We ran PBEsol on a Zr-on-Ta substitution (site 2 of 2) in trigonal Ta2NbWC4 in P3m1 (1 in 8) and found that its DOS within ~0.4 eV of EF is 0.237 states/eV per atom.
We ran r2SCAN+rVV10 on a (11-20) slab of rhombohedral In4AlP3As2 in R3m (8.3 Å film) and found that its E_vac − E_CBM is 3.9 eV.
When a two-dimensional structure of WSSe (under -1% of biaxial strain in its plane) is calculated with HSE06@PBE, the calculated largest spacing between adjacent energy levels near the Fermi level is 2.316 eV and the calculated HOMO-LUMO gap is 2.316 eV.
We ran vdW-DF-cx on a (11-20) slab of rhombohedral Ga4AlP5 in R3m (3.8 Å film) and found that its E_vac − E_CBM is 3.6 eV.
We ran rev-vdW-DF2 on an As-on-Se substitution (next to 3 Bi and 3 Sb) in rhombohedral SnBiSbSe4 in R3m (1 in 16) and found that its a is 4.131 Å, its c is 39.10 Å, its mean distance between the dopant and its 6 nearest neighbours is 2.978 Å and its change in average atomic volume is -1.699 %.
When a neutral vacancy on the Se sublattice in orthorhombic Cd4S3Se in Pmm2 (32-atom cell, from the pure elements) is calculated with PET-OMat-S (machine-learned potential), the defect formation energy is 2.6 eV.
When a (100) slab of tetragonal NiZrP2 in P4/nmm (5.4 Å film) is calculated with PBE, the WF is 4.3 eV.
We ran PBEsol on cubic SrZn13 in Fm-3c and found that its a is 12.02 Å. In experiments on it, a = 12.22 Å (NaZn13 type (D2_3)).
When a (001) slab of cubic MoAl12 in Im-3 (11.3 Å film) is calculated with PBEsol, the γ_surf is 1.3 J/m^2.
We ran r2SCAN+rVV10 on tetragonal SnO (under +1.2% of biaxial strain in the (001) plane) and found that its DOS within ~0.4 eV of EF is 0.020 states/eV per atom.
When a (010) slab of orthorhombic PtPd5Si3 in Amm2 (11.1 Å film) is calculated with PBEsol, the DOS within ~0.2 eV of EF is 0.270 states/eV per atom.
We ran LDA on a (010) slab of beta-WP2 (22.4 Å film) and found that its WF is 5.1 eV.
We ran SevenNet-l3i5 (machine-learned potential) on a (100) slab of monoclinic ScAlO3 in C2/m (18.5 Å film) and found that its γ_surf is 0.6 J/m^2.
We ran r2SCAN on a (110) slab of cubic NbFeSb in F-43m (10.5 Å film) (remark: doubtful: it includes the strain energy of another functional's geometry) and found that its γ_surf is 2.1 J/m^2.
When a (010) slab of orthorhombic Nb3WSi8 in Immm (8.1 Å film) is calculated with PBE, the DOS within ~0.2 eV of EF is 0.448 states/eV per atom.
We ran PBE+D3(BJ) on neutral B on the As site in cristobalite-type BAsO4 (30-atom cell) and found that its total magnetic moment per cell is 2 Bohr magnetons and its largest on-site spin moment is 0.281 Bohr magnetons.
When the (0001) surface of hexagonal Gd2O3 in P-3m1 (17.5 Å film) is calculated with PBEsol, the largest on-site spin moment is 6.778 Bohr magnetons.
When rhombohedral CuInO2 in R3m is calculated with SevenNet-0 (machine-learned potential), the average volume per atom is 14 Å³ per atom. When CuInO2 (R-3m) is measured, the volume is 13.60 Å³/atom (diffraction).
We ran PBEsol on hexagonal Cs2Mg2Br3I3 in P-6m2 and found that its formation energy per atom is -1.6 eV atom⁻¹.
We ran PET-OMat-S (machine-learned potential) on P substituting for Te (site 2 of 3) in Pb6SeTe5 in P-1 (1 in 10) and found that its substitution energy is 1.3 eV.
We ran PET-OMat-S (machine-learned potential) on GaAl2AsSb2 in P3m1 and found that its average volume per atom is 28 Å³ per atom.
We ran PBE+D3(BJ) on a (11-20) slab of trigonal Ga2AlAs2Sb in P3m1 (8.3 Å film) (remark: doubtful: it includes the strain energy of another functional's geometry) and found that its γ_surf is 0.7 J/m^2.
We ran r2SCAN on a (010) slab of orthorhombic AlNbO4 in Cmmm (13.2 Å film) and found that its VBM depth below vacuum is 7.4 eV.
When a neutral vacancy on the Mn sublattice in rhombohedral MnBi2Te4 in R-3m (28-atom cell) is calculated with LDA, the total magnetic moment per cell is 13.09 Bohr magnetons and the largest on-site spin moment is 3.863 Bohr magnetons.
We ran rev-vdW-DF2 on trigonal Pb2CdI6 in P3m1 and found that its a is 4.440 Å and its c is 21.09 Å.
We ran PBE on trigonal Hf3CN2 in P-3m1 and found that its elastic modulus C33 is 454.9 GPa and its elastic modulus C44 is 190.5 GPa.
When Hf2ZrS2Se4 in P3m1 is calculated with LDA (remark: doubtful: it includes the strain energy of another functional's geometry), the formation energy per atom is -1.5 eV atom⁻¹.
We ran PBE on a (100) slab of orthorhombic Ag2Tl2AsCl in Pmn21 (4.6 Å film) and found that its E_vac − E_CBM is 3.3 eV.
We ran HSE06 on a two-dimensional structure of monoclinic MoWS4 in C2/m (2 layers) and found that its VBM depth below vacuum is 5.8 eV.
We ran PBE on F substituting for O (site 1 of 2) in SnSiO4 in C2221 (1 in 16) and found that its substitution energy is -0.1 eV.
When trigonal Ga2NAs in P3m1 is calculated with MACE-MPA-0 (machine-learned potential), the average volume per atom is 17 Å³ per atom.
When a (001) slab of galena (PbS) in Fm-3m (15.0 Å film) is calculated with WC, the γ_surf is 0.3 J/m^2.